| Compound | Space group | Case | Theory | Calculated band gap [eV] | observed |
|---|---|---|---|---|---|
| Pb3BiV3O12 | Cc | - | HSEsol | 3.73 | - |
| CaV2O6 | C2/m | - | r2SCAN+D3 | 3.18 | - |
| monoclinic RbAuI3 | C2/m, #12 | structure from r2SCAN with the rVV10 vdW correction | HISS | 1.01 | band gap 1.11 eV (distorted double perovskite, monoclinic, powder absorption spectroscopy) |
| hexagonal LaBr3 | - | - | LAK | 3.73 | optical gap 5.4 eV (10 K, synchrotron luminescence excitation spectra) |
| diopside (CaMgSi2O6) | C2/c, #15 | - | HSE06 | 6.97 | - |
| 1T-ZrS2 | - | structure from r2SCAN with the rVV10 vdW correction | LAK | 1.37 | band gap 1.7 eV (1T) |
| tetragonal LaCuOSe | P4/nmm, #129 | geometry optimized with r2SCAN | r2SCAN0 | 3.68 | band gap 2.82 eV (tetragonal, direct) |
| orthorhombic Sb2Se3 | Pnma, #62 | structure from r2SCAN with the rVV10 vdW correction | HISS | 1.61 | band gap 1.2 eV (300 K) |